Computed values

compound; space group; system; functional; remark; result; experiment
ZrNbS2Te2; -; freestanding sheet, +2.4% biaxial strain in its plane; r²SCAN+rVV10; -; density of electronic states g(E) within roughly 0.2 eV on either side of the Fermi level 0.585 states/eV per atom; -
ReMo4; C2/m; -; LAK; -; computed band gap 0.00 eV; -
TiZrSi4; F222; -; PBE+SOC; -; density of electronic states g(E) within roughly 0.2 eV on either side of the Fermi level 0.349 states/eV per atom; -
KH2PO3S; Cm; -; GGA-PBEsol; -; m_e* 0.45 m_e; -
Ni4Pd4CoFe3; Pmm2; -1.6% biaxial strain in the (001) plane; EAM (force field); -; atomic volume 12.5 Å³/atom; -
aluminum nitride (AlN); F-43m; -; DFT-LDA; -; static dielectric constant ε_0 8.3; AlN (F-43m): static permittivity = 8.07 (film, from the ellipsometric dielectric function)
TaInS2Se2; -; freestanding sheet; GGA-PBEsol; doubtful: it includes the strain energy of another functional's geometry; formation enthalpy -0.61 eV per atom; -
ZnCd3Se4; P3m1; -; GGA-PBE; -; computed band gap 0.74 eV; -